Calculated properties

Calculations on Au2Cu2SnSb (space group I4mm) with DFT-PBEsol (remark: without LO-TO splitting) yield an ω_max(Γ) of 184 cm^-1.
With DFT-PBEsol, we obtain for AgAlS2 (space group R-3m) (-2.4% uniaxial strain along [1-100]) (remark: without LO-TO splitting) an ω_max(Γ) of 471 cm^-1.
With PET-MAD-S 1.6 (machine-learned potential), we obtain for monoclinic Hg2MgSTe2 (space group Cm) (remark: without LO-TO splitting) an ω_max(Γ) of 326 cm^-1.
Calculations on cubic Ni3PdZn8 (space group Pm-3m) with MACE-MPA-0 (machine-learned potential) (remark: without LO-TO splitting) yield an ω_max(Γ) of 212 cm^-1.
Measurements on unstrained InTaO4 (P2/c) find a highest zone-centre phonon of 829 cm⁻¹ (powder, Raman scattering). With DFT-PBEsol, we obtain for orthorhombic indium tantalate (space group Cmmm) (constrained to the GaTaO4 lattice) (remark: without LO-TO splitting) an ω_max(Γ) of 946 cm^-1.
Calculations on rhombohedral Sc5Ga3N8 (space group R-3m) with DFT-r2SCAN (remark: without LO-TO splitting) yield an ω_max(Γ) of 695 cm^-1.
With r2SCAN+D3(BJ), we obtain for tetragonal Bi3S3O2 (space group I4/mmm) (remark: without LO-TO splitting) an ω_max(Γ) of 531 cm^-1.
With DFT-HSE06, we obtain for tetragonal RhNiMg2 (space group P4/mmm) (remark: without LO-TO splitting) an ω_max(Γ) of 337 cm^-1.
With DFT-PBEsol, we obtain for monoclinic MgMn3SeSTe2 (space group Pm) (constrained to the MgCd3SeSTe2 lattice) (remark: without LO-TO splitting) an ω_max(Γ) of 248 cm^-1.
With DFT-PBEsol, we obtain for rhombohedral KNa2Au3SbP (space group R3m) (remark: without LO-TO splitting) an ω_max(Γ) of 330 cm^-1.
Calculations on hexagonal Zr2S (space group P63/mmc) with PET-OMAD-S (machine-learned potential) (remark: without LO-TO splitting) yield an ω_max(Γ) of 323 cm^-1.
With PET-OMat-S (machine-learned potential), we obtain for rhombohedral Ga2Al3PBi4 (space group R3m) (constrained to the Ga2Al3PSb4 lattice) (remark: without LO-TO splitting) an ω_max(Γ) of 435 cm^-1.
Calculations on NbCuAl (space group P4/nmm) with MACE-MPA-0 (machine-learned potential) (remark: without LO-TO splitting) yield an ω_max(Γ) of 293 cm^-1.
Calculations on Ba3Sc4O9 (space group R-3m) with SevenNet-l3i5 (machine-learned potential) (remark: without LO-TO splitting) yield an ω_max(Γ) of 702 cm^-1.
With DFT-HSE06, we obtain for tetragonal IrGe (space group P4/nmm) (remark: without LO-TO splitting) an ω_max(Γ) of 228 cm^-1.
With DFT-PBEsol, we obtain for hexagonal ScAgGa (space group P-6m2) (remark: without LO-TO splitting) an ω_max(Γ) of 214 cm^-1.